Simulation summary

Q: What does rVV10+U give for Rb2WBr6 (space group Fm-3m) (keeping the Rb2UBr6 lattice)?
A: The density of states within about 0.2 eV of the Fermi level is 1.355 states/eV per atom.

Q: What does DFT-HSE06 give for Tl2YBiS4 (space group Cmmm) (62% unlike-species pairs, P2/m ordering)?
A: The density of states within about 0.4 eV of the Fermi level is 0.279 states/eV per atom.

Task: estimate the MACE-MPA-0 (machine-learned potential) result for manganese(III) sulfide (Mn2S3) (space group R-3c).
Answer: volume 16.3 Å³/atom

Q: What does DFT-PBEsol give for MnAu2Sn (space group Fm-3m)?
A: The lattice constant a is 6.596 Å, the density is 13.14 g/cm³, the mean distance to the nearest neighbour is 2.856 Å, the shortest distance from Mn to its first shell of neighbours is 2.856 Å and the longest distance from Mn to its first shell of neighbours is 2.856 Å.

Q: What does DFT-r2SCAN give for SrMnGa3 (space group Pm-3m)?
A: The elastic Debye temperature is 311.0 K.

Task: estimate the r2SCAN+D3(BJ)-ATM result for LaCu3O4 (space group Pm-3n) (at 4 GPa).
Answer: theoretical band gap 0.00 eV

Q: What does DFT-r2SCAN give for HfMnCoRh (space group F-43m)?
A: The density of states within about 0.2 eV of the Fermi level is 0.316 states/eV per atom, the mean Fermi velocity is 4.746 10⁵ m/s, the spin polarisation near the Fermi level is 67.49 % and the largest spin moment on one atom is 3.848 μB.

Q: What does DFT-PBEsol give for CdZn3S4 (space group I-42m)?
A: The density is 4.423 g/cm³, the mean distance to the nearest neighbour is 2.346 Å, the lattice constant a is 5.480 Å, the lattice constant c is 10.92 Å and the mean distance from the S site to its 4 nearest neighbours is 2.373 Å.

Task: estimate the DFT-r2SCAN result for Ag4SiGeS6 (space group P1) (uniaxial strain ε = +1% along [100]).
Answer: theoretical band gap 1.21 eV

Task: estimate the PET-OMat-S (machine-learned potential) result for SrPdFeSb2 (space group F222).
Answer: volume 23.5 Å³/atom

Q: What does DFT-r2SCAN give for Zr3IrCoNiAl3 (space group P-6) ((0001) in-plane biaxial strain of +3.6%)?
A: The density of states within about 0.2 eV of the Fermi level is 0.471 states/eV per atom and the mean in-plane stress, positive in tension is 3.825 GPa.

Q: What does OFR2 give for ZrAgSn (space group I4/mmm) (on the lattice of ZrAgGe)?
A: The density of states within about 0.2 eV of the Fermi level is 0.283 states/eV per atom.

Q: What does DFT-PBEsol give for H4MnO2Cl2 (space group C2/m) (remark: not the ground state)?
A: The largest spin moment on one atom is 4.456 μB.

Task: estimate the DFT-r2SCAN result for AgCu2S2O10 (space group C2/m) (P = 2.5 GPa) (remark: doubtful: a label or description may not fit the structure that was computed).
Answer: volume 11.4 Å³/atom

Task: estimate the MACE-MPA-0 (machine-learned potential) result for FeCo4Ga3 (space group R-3m) (-3% biaxial strain in the (0001) plane).
Answer: energy relative to the unstrained cell 29.04 meV/atom and mean in-plane stress, positive in tension -13.62 GPa

Q: What does DFT-PBEsol give for In3Ga4P6As (space group R3m)?
A: The volume is 22.7 Å³/atom.

Q: What does MACE-MPA-0 (machine-learned potential) give for AgZn5 (space group Cmmm) (uniaxial strain ε = -1.5% along [010])?
A: The energy relative to the unstrained cell is 0.622 meV/atom and the uniaxial stress, positive in tension is -0.849 GPa.

Q: What does GFN1-xTB (tight binding) give for MgCuAgI4 (space group C2)?
A: The volume is 34.8 Å³/atom.

Q: What does DFT-r2SCAN give for α-tungsten diphosphide?
A: The volume is 14.7 Å³/atom.
In the lab, it shows a volume of 14.60 Å³/atom (diffraction).

Task: estimate the DFT-PBEsol result for In2Ga2NAs3 (space group P3m1).
Answer: theoretical band gap 0.00 eV

Task: estimate the DFT (LDA) result for Sn3GePb10 (space group R3m).
Answer: density of states within about 0.4 eV of the Fermi level 0.250 states/eV per atom

Task: estimate the MACE-MPA-0 (machine-learned potential) result for Ti2Cu3 (space group P4/nmm) ((001) in-plane biaxial strain of +1.2%).
Answer: energy relative to the unstrained cell 2.310 meV/atom and mean in-plane stress, positive in tension 2.247 GPa

Task: estimate the DFT-r2SCAN result for Al6GaP4As3 (space group R3m) ((0001) in-plane biaxial strain of +1.6%).
Answer: electron effective mass 0.35 m_e

Task: estimate the PBEsol+DMFT result for Lu5TiZn6 (space group Immm) (remark: doubtful: the result may owe much to the strain of another method's geometry).
Answer: largest lasting moment of a d shell in the paramagnet 0.977 μB, largest instantaneous moment of a d shell 1.916 μB and mass enhancement of the quasiparticles 1.371